With GGA-PBE, we obtain for ordered Ba<sub>0.5</sub>Sr<sub>0.5</sub>ZrS<sub>3</sub> (space group P-6m2, hexagonal) a volume of 25.3 A^3/atom.
With GGA-PBE, we obtain for a two-dimensional crystal of VSSe (in the unit cell of MoSSe) an E<sub>vac</sub> − E<sub>CBM</sub> of 5.56 eV.
Calculations on TiSO<sub>5</sub> (space group Pnma, orthorhombic) with GGA-PBE yield a cell length a of 11.21 angstrom, a unit-cell parameter b of 5.310 angstrom, a lattice constant c of 6.657 angstrom, a volumetric mass density of 2.680 g/cm3 and an average nearest-neighbor distance of 1.572 angstrom. Measurements on it find a = 10.953, b = 5.152, c = 6.426 Å (298 K, diffraction, on the paper's own axes). Measurements on TiSO5 (phase not stated) find a density of 2.96 g/cm³.
With GGA-PBE, we obtain for stannite GaZn<sub>2</sub>CuSe<sub>4</sub> a volume of 23.2 A^3/atom.
Calculations on NiO (space group Fm-3m) (+2.4% biaxial strain in the (001) plane, other dimensions held) with LDA (VWN) (remark: not the ground state; doubtful) yield a net magnetic moment μ of 0.37 μB/atom.
Calculations on cubic GaP (biaxially strained by -1.2% in the (001) plane) with GGA-PBE yield a direction-averaged optical dielectric constant of 10.53 and a directionally averaged long-wavelength refractive index of 3.244. As measured, unstrained GaP (F-43m) has an electronic permittivity of 9.1 (optical dielectric constant) and a refractive index of 3.3 (at 650 nm).
Calculations on HfGa<sub>2</sub>SrO<sub>6</sub> (space group R32, rhombohedral) with HSE06@PBE yield a computed lowest direct band-gap energy E<sub>dir</sub> of 5.046 eV.
With GGA-PBE, we obtain for CeH3O3 (space group P63/m) (remark: doubtful) an electronic density of states near the Fermi level (within about 0.4 eV) of 0.590 states/eV per atom and a DOS spin polarization near E<sub>F</sub> of 97.41 %.
With PET-OMAD-S+D3(BJ) (machine-learned potential), we obtain for Ga4TeSeS2 (space group P3m1) (-2% uniaxial strain along [1-100]) a wavenumber of the lowest-lying optical phonon at the Brillouin zone centre (negative if imaginary) of 30.35 cm⁻¹.
Calculations on CuPt<sub>2</sub>Co<sub>6</sub>Fe<sub>5</sub> (space group P4mm, tetragonal) with GGA-PBE yield a net magnetic moment μ of 1.77 μB/atom.
Calculations on SnSiO4 (space group I41md) with HSE06@PBE yield a computed bandgap energy of 4.56 eV.
With HSEsol, we obtain for Zn2STe (space group R3m) a computed bandgap energy of 1.17 eV. As measured, ZnS0.5Te0.5 (alloy) has a band gap of 2.36 eV.